DFT results

## CsGaPH (space group P3m1)
PBEsol results
theoretical energy band gap: 1.35 eV

## Al2InBNP3 (space group Cm)
GW (G0W0 from HSE06) results
theoretical energy band gap: 1.04 eV

## RbYTe2 (space group P-3m1)
HSE06 results
theoretical energy band gap: 2.13 eV

## Ga2BP3 (space group Cmc21), +1.5% uniaxial strain along [010], other dimensions held
LC-ωPBE results
theoretical energy band gap: 6.08 eV

## Al5BN6 (space group P31m), +3% strain along [0001], no Poisson relaxation
HSE06 results
theoretical energy band gap: 5.78 eV

## ZrTiVS6 (space group Cm)
HSE06+D3(BJ) results
remark: doubtful
theoretical energy band gap: 0.29 eV

## MgSnZn2O4 (space group Pmm2)
vdW-DF2 results
theoretical energy band gap: 1.44 eV

## MgNiP (space group P4/nmm)
SCAN results
theoretical energy band gap: 0.00 eV

## Sr2OI2 (space group Ibam), (100) plane strained biaxially by -1%
PBEsol results
theoretical energy band gap: 3.15 eV

## MgIrZn (space group I4mm)
HISS results
theoretical energy band gap: 0.00 eV

## Cd2HgZnSe3S (space group Pmm2), (001) plane strained biaxially by -2.4%
HSE06 results
theoretical energy band gap: 1.06 eV

## MoCoRh5Pb (space group Pmmm), in the unit cell of MoCoRh5Ga
HSEsol results
theoretical energy band gap: 0.00 eV

## Si2S3O (space group C2)
r²SCAN results
theoretical energy band gap: 3.81 eV

## ScCdAlO4 (space group R3m), in the unit cell of ScZnAlO4
HSE06 results
theoretical energy band gap: 4.17 eV

## alpha-quartz germanium(IV) oxide (space group P3121)
HSE06 results
theoretical energy band gap: 5.48 eV
measured: band gap 6.6 eV (hexagonal, quartz type)

## cubic boron monoarsenide (space group F-43m), at 6 gigapascals
r²SCAN results
theoretical energy band gap: 1.33 eV
measured: BAs (zincblende, F-43m) at ambient pressure: band gap 1.83 eV (single crystal, UV-Vis transmission)

## LuInB2O6 (space group R-3)
HSE06 results
theoretical energy band gap: 5.70 eV

## Ba5In (space group P4/mmm), (100) plane strained biaxially by +1.2%
r²SCAN results
theoretical energy band gap: 0.00 eV

## ZrNiSi4 (space group R-3m), in the unit cell of TiNiSi4
HSE06 results
theoretical energy band gap: 0.00 eV

## hexagonal La2O3 (space group P-3m1), +1.6% biaxial strain in the (10-10) plane
DD-r²SCANH results
theoretical energy band gap: 5.96 eV
measured: unstrained La2O3 (P-3m1): band gap 6.0 eV (indirect, approximate)

## tin ditelluride (space group R-3m), in the unit cell of TiTe2
rVV10 results
theoretical energy band gap: 0.00 eV

## Au2PdCuIn2 (space group C2)
HSE06 results
theoretical energy band gap: 0.00 eV

## La3Y3Zn3AlGa2 (space group Imm2)
HISS+SOC results
theoretical energy band gap: 0.00 eV

## ScHf2N (space group Cmmm), in the unit cell of ScTi2N
r²SCAN+SOC results
theoretical energy band gap: 0.00 eV